DFT results

## RhMgF5 in C2/c, #15
DFT-r2SCAN results
4d orbital population per Rh atom (occupied states): 7.0
occupied Rh 4d band center relative to the valence band maximum: -1.93 eV
2p orbital population per F atom (occupied states): 5.6
occupied F 2p band center relative to the valence band maximum: -4.41 eV

## NaKGeO3 in Pna21, #33
DFT-r2SCAN results
formation energy per atom: -1.94 eV per atom

## Pb2SrSe3 in Immm, #71
r2SCAN+rVV10 results
energy separation ΔE to the next valence band: 0.64 eV

## AuY4S3 in Cmmm, #65
DFT-r2SCAN results
volume-specific absorption cross-section σ_abs/V of a small sphere in H₂O (400–700 nm): 32 μm²/μm³
volume-specific absorption cross-section σ_abs/V of a small sphere in H₂O (700–1350 nm): 9.2 μm²/μm³

## La3Mn4CmO12 in Pm, #6
DFT-HSE06 results
theoretical band-gap energy: 0.70 eV

## TiH2Se2 in C2/m
r2SCAN+rVV10 results
Vzz(Ti): -2.31 ×10²¹ V/m²
Ti quadrupolar asymmetry parameter ηQ: 0.00
absolute value of eQV_zz/h at the titanium nucleus: 13.8 MHz
max. NQR freq. (Ti): 2.95 MHz
Vzz(H): 3.23 ×10²¹ V/m²
H quadrupolar asymmetry parameter ηQ: 0.00

## GaSiPS in P3m1, #156
r2SCAN+rVV10 results
formation energy per atom: -0.45 eV per atom

## La2LiSbO6 in P21/c, #14
DFT-r2SCAN results
Vzz(Li): -0.028 ×10²¹ V/m²
Li quadrupolar asymmetry parameter ηQ: 0.90
absolute value of eQV_zz/h at the lithium nucleus: 0.027 MHz
max. NQR freq. (Li): 0.015 MHz
Vzz(La): -12.0 ×10²¹ V/m²
La quadrupolar asymmetry parameter ηQ: 0.30

## Hg2LiKF8 in P-1, #2
DFT-r2SCAN results
Hg–F nearest-neighbor distance: 2.05 Å
Li–F nearest-neighbor distance: 2.10 Å
K–F nearest-neighbor distance: 2.54 Å

## Cr2YSrO8 in F222, #22
r2SCAN+U results
shear modulus G: 35.9 GPa
Young's modulus: 96.9 GPa
Poisson's coefficient ν: 0.35
crystal density: 4.04 g/cc
incompressibility K: 105 GPa
universal anisotropy index (5G_V/GR + KV/KR − 6): 4.5

## RuSrSbO6 in P312, #149
DFT-r2SCAN results
2p orbital population per O atom (occupied states): 5.0
occupied O 2p band center relative to the valence band maximum: -2.75 eV

## NpGaLiCl6 in P42nm, #102
r2SCAN+U results
Li–Cl nearest-neighbor distance: 2.57 Å
Np–Cl nearest-neighbor distance: 2.62 Å
Ga–Cl nearest-neighbor distance: 2.89 Å

## CuBiCsBr5 in C2/c, #15
r2SCAN+rVV10 results
cell volume per atom: 35.2 A^3/atom

## LaCsGeI6 in P312, #149
r2SCAN+rVV10 results
electron density-of-states effective mass: 2.5 m₀
effective density of states at the conduction band edge at room temperature: 9.8e+19 per cm³
ΔE to next CB: 0.09 eV
effective mass of a hole (m*h): 5.4 m₀
hole DOS mass mdh: 5.7 m₀
300 K effective density of valence-band states NV: 3.4e+20 per cm³

## In3Ag3Y2Ca in Amm2, #38
DFT-r2SCAN results
elastic stiffness constant C44: 36.0 GPa
elastic stiffness constant C55: 49.5 GPa
elastic stiffness constant C66: 47.5 GPa

## Rb5Zr2F13 in C2/m
DFT-r2SCAN results
formation energy per atom: -3.60 eV per atom

## Y6C2NS3 in C2/m, #12
DFT-r2SCAN results
3p orbital population per S atom (occupied states): 4.7
band center ε_3p − EF of occupied S states: -4.68 eV

## YAG (YAG)
DFT-r2SCAN results
4d orbital population per Y atom (occupied states): 1.1
occupied Y 4d band center relative to the valence band maximum: -2.31 eV
3p orbital population per Al atom (occupied states): 0.7
occupied Al 3p band center relative to the valence band maximum: -3.10 eV
2p orbital population per O atom (occupied states): 5.1
occupied O 2p band center relative to the valence band maximum: -1.88 eV

## IrNiCs2O6 in P-3m1, #164
r2SCAN+U results
hull distance: 66 meV per atom
crystal density: 5.77 g/cc
E_form (SOC): -1.160 eV per atom

## PuKO3Cl in Cmcm, #63
r2SCAN+U results
formation energy per atom: -2.48 eV per atom

## C13H14Cl2N2O2RuS in P-1, #2, Ru-99 Mossbauer data
r2SCAN+rVV10 results
Ru isomer shift relative to Ru metal: -0.12 mm/s
Ru quadrupole coupling constant: 0.99 mm/s
Vzz(Ru): 12.8 ×10²¹ V/m²
Ru quadrupolar asymmetry parameter ηQ: 0.87

## Bi2Sn2PtSe2 in C2/m, #12
DFT-HSE06 results
theoretical band gap including spin-orbit coupling: 0.00 eV

## In4LaCa2Sr in R-3m, #166
DFT-r2SCAN results
ħω_p: 4.32 eV
Fermi-surface rms average of vF: 6.19 ×10⁵ m/s
ρλ: 17.3 ×10⁻¹⁶ Ω m²
smallest principal plasma frequency: 4.25 eV
ħω_p (max): 4.47 eV
electrical resistivity times electron mean free path (ρ·λ) for transport along the best axis: 16.8 ×10⁻¹⁶ Ω m²

## Sb2OSe2 in C2/m
r2SCAN+rVV10 results
linear pressure coefficient of Eg: -73.3 meV/GPa
theoretical change in band gap per unit volumetric strain: 1.96 eV
theoretical derivative of the smallest direct gap with respect to ln V: 1.71 eV
incompressibility K: 26.8 GPa

## Cr3CN in Cmcm, #63
DFT-r2SCAN results
formation energy per atom: -0.22 eV per atom

## PdSb4 in P21/c
r2SCAN+rVV10 results
Pd–Sb nearest-neighbor distance: 2.71 Å

## Ru2YGe3 in Cmcm, #63
DFT-r2SCAN results
maximum ρλ over the transport axes: 33.2 ×10⁻¹⁶ Ω m²

## indium gallium zinc oxide in Cmcm, #63
DFT-HSE06 results
theoretical band-gap energy: 2.74 eV
expt.: ZnInGaO4 (R-3m): band gap = 3.27 eV (powder, optical gap)

## ZnNiSb2 in P-3m1, #164
DFT-r2SCAN results
theoretical band gap including spin-orbit coupling: 0.00 eV

## Pt3B in P2221, #17
DFT-r2SCAN results
optical reflectivity R at 450 nm: 53 %
optical reflectivity R at 550 nm: 57 %
optical reflectivity R at 633 nm: 60 %
optical reflectivity R at 650 nm: 60 %

## C20H24Cd2Cl4N2O4 in P-1, #2
r2SCAN+rVV10 results
electron effective mass m* along a direction tilted 6° from the reciprocal axis b*: 5.8 m₀
effective mass mn* for electrons 15° away from the c axis: 11 m₀
electron eff. mass (17° off the (100) normal): 28 m₀

## IrRhFe in I4mm, #107
DFT-r2SCAN results
unscreened Drude ħω_p: 4.71 eV
plasmonic figure of merit −ε′/ε″ at 633 nm: 0.53
opaque-surface solar absorptance α_sol: 25 %
luminous transmittance T_lum for a 10 nm thin film: 10 %
⟨ε2^inter⟩ (800–2500 nm): 93